formula & symmetry & case & theory & remark & result & experimental value \\
\hline
Pd6SiC2 & P-6 & - & DFT (PBEsol) & - & density of states within about 0.2 eV of the Fermi level 0.315 states/eV per atom & - \\
BaMgAu & P4/nmm & - & sX-LDA & - & density of states within about 0.2 eV of the Fermi level 0.650 states/eV per atom & - \\
Ni3IrCa2P4 & P-4m2 & at 16 GPa & r²SCAN+SOC & - & density of states within about 0.2 eV of the Fermi level 0.434 states/eV per atom & - \\
In2AuIrLi4 & P-6m2 & at the lattice parameters of Mg4IrAuIn2 & DFT (PBEsol) & doubtful & density of states within about 0.2 eV of the Fermi level 0.508 states/eV per atom & - \\
BiIrTi6 & Pm-3 & at 6 GPa & vdW-DF-cx & - & density of states within about 0.2 eV of the Fermi level 1.100 states/eV per atom & - \\
PtPdLaGe2 & I-4m2 & - & HSE12 & - & density of states within about 0.2 eV of the Fermi level 0.389 states/eV per atom & - \\
IrPtGe2Si2 & R-3m & - & optB88-vdW & - & density of states within about 0.2 eV of the Fermi level 0.217 states/eV per atom & - \\
Ti2Ir2Co2ZnGa & P-4m2 & - & OFR2 & - & density of states within about 0.2 eV of the Fermi level 0.358 states/eV per atom; spin polarisation near the Fermi level 82.23 %; largest spin moment on one atom 0.761 μB & - \\
LiPtSr2 & R3m & - & optB86b-vdW & - & density of states within about 0.2 eV of the Fermi level 0.657 states/eV per atom & - \\
Li2CaAg2P2 & R-3m & - & WC & - & density of states within about 0.2 eV of the Fermi level 0.104 states/eV per atom & - \\
Co6MnV & P-6m2 & - & r2SCAN meta-GGA & - & density of states within about 0.2 eV of the Fermi level 1.202 states/eV per atom; shear modulus (Hill average) 151.3 GPa; Young's modulus (Hill average) 386.3 GPa; elastic constant C11 509.6 GPa; elastic constant C12 188.1 GPa; elastic constant C13 157.9 GPa & - \\
Sb2GaPAs2 & Imm2 & at the lattice parameters of In2GaPAs2 & DFT (PBEsol) & - & density of states within about 0.2 eV of the Fermi level 0.545 states/eV per atom & - \\
Rh & - & +1.2% uniaxial strain parallel to [111] & TM & - & density of states within about 0.2 eV of the Fermi level 1.337 states/eV per atom; mean Fermi velocity 5.955 10⁵ m/s; energy relative to the unstrained cell 3.151 meV/atom; uniaxial stress, positive in tension 6.063 GPa & - \\
TiSe3 & Cmcm & at 1 GPa & rev-vdW-DF2 & - & density of states within about 0.2 eV of the Fermi level 0.255 states/eV per atom & - \\
Rh2CrTe4 & C2/m & (100) plane strained biaxially by -1% & DFT (PBEsol) & - & density of states within about 0.2 eV of the Fermi level 0.676 states/eV per atom; spin polarisation near the Fermi level -2.87 %; largest spin moment on one atom 2.724 μB; energy relative to the unstrained cell 1.753 meV/atom; mean in-plane stress, positive in tension -1.181 GPa & - \\
RhLaCd2 & Cmcm & - & DFT-LDA & - & density of states within about 0.2 eV of the Fermi level 0.577 states/eV per atom & - \\
Hg5Pt & P-62m & - & DFT (PBEsol) & - & density of states within about 0.2 eV of the Fermi level 0.335 states/eV per atom & - \\
Ni2PtCo3W2 & Pmm2 & +0.75% uniaxial strain parallel to [001] & r2SCAN meta-GGA & - & density of states within about 0.2 eV of the Fermi level 0.727 states/eV per atom; energy relative to the unstrained cell 0.517 meV/atom; uniaxial stress, positive in tension 1.750 GPa & - \\
Sn2Fe3 & R-3m & (0001) plane strained biaxially by -1.5% & mBEEF & - & density of states within about 0.2 eV of the Fermi level 0.414 states/eV per atom; spin polarisation near the Fermi level -2.94 %; largest spin moment on one atom 2.329 μB & unstrained Sn2Fe3 (R-3m): ordered moment 2.1 μB (single crystal, for Fe, 5 K, saturation magnetization per Fe) \\
Al3CuNiPdY3 & P-6 & - & HSE06 hybrid DFT & - & density of states within about 0.2 eV of the Fermi level 0.579 states/eV per atom & - \\
Ga5Ru2Sr & Immm & - & r²SCAN+rVV10 & - & density of states within about 0.2 eV of the Fermi level 0.502 states/eV per atom & - \\
CdZr2C & P63/mmc & - & BEEF-vdW & - & density of states within about 0.2 eV of the Fermi level 0.720 states/eV per atom & - \\
Al3Cu2Sc & P6/mmm & at the lattice parameters of YCu2Al3 & PBEsol+U & - & density of states within about 0.2 eV of the Fermi level 0.313 states/eV per atom & - \\
AlCu3Nb & Cmcm & +1.5% uniaxial strain parallel to [001] & HSE12 & - & density of states within about 0.2 eV of the Fermi level 0.284 states/eV per atom & - \\
AgMo4GeC2 & P-6m2 & - & DFT (PBEsol) & - & density of states within about 0.2 eV of the Fermi level 0.547 states/eV per atom; shear modulus (Hill average) 83.73 GPa; Young's modulus (Hill average) 221.9 GPa; elastic constant C11 334.6 GPa; elastic constant C12 123.1 GPa; elastic constant C13 170.2 GPa & - \\
Ta5Nb2 & R-3m & at the lattice parameters of Nb2W5 & r2SCAN meta-GGA & - & density of states within about 0.2 eV of the Fermi level 1.171 states/eV per atom & - \\
RuCoAl & Cmcm & - & DFT-LDA & - & density of states within about 0.2 eV of the Fermi level 1.070 states/eV per atom; spin polarisation near the Fermi level -11.38 %; largest spin moment on one atom 1.350 μB & - \\
SnInCu & F-43m & +1% uniaxial strain parallel to [100] & MVS & - & density of states within about 0.2 eV of the Fermi level 0.324 states/eV per atom; mean Fermi velocity 11.53 10⁵ m/s & - \\
CsCl-type TiRh & - & - & WC & - & density of states within about 0.2 eV of the Fermi level 1.437 states/eV per atom; mean Fermi velocity 3.436 10⁵ m/s & - \\
Ni3CoGe2 & P4mm & (001) plane strained biaxially by +2.4% & r²SCAN-L & - & density of states within about 0.2 eV of the Fermi level 0.765 states/eV per atom; energy relative to the unstrained cell 9.740 meV/atom; mean in-plane stress, positive in tension 5.335 GPa & - \\
TaGeBi & P4/nmm & - & DFT (PBEsol) & - & density of states within about 0.2 eV of the Fermi level 0.332 states/eV per atom & - \\
CuLu2O4 & I4/mmm & - & DFT (PBEsol) & - & density of states within about 0.2 eV of the Fermi level 0.096 states/eV per atom & - \\